Calculated properties

We ran r2SCAN+rVV10 on orthorhombic intermetallic Na3SrPd [#63] and found that its heat of formation is -0.2 eV per atom.

When orthorhombic Al4Sb2O9 [#55] is calculated with r2SCAN, the heat of formation is -2.7 eV per atom.

Experimentally, Bi3Se4 (R-3m) has a formation enthalpy of -204.5 kJ/mol, or -0.3028 eV/atom (powder, 298 K, EMF of concentration cells). When rhombohedral Bi3Se4 (bismuth selenide) [#166] is calculated with r2SCAN, the heat of formation is -0.3 eV per atom.

When rhombohedral Hg7As6O18 [#155] is calculated with r2SCAN, the heat of formation is -1.0 eV per atom.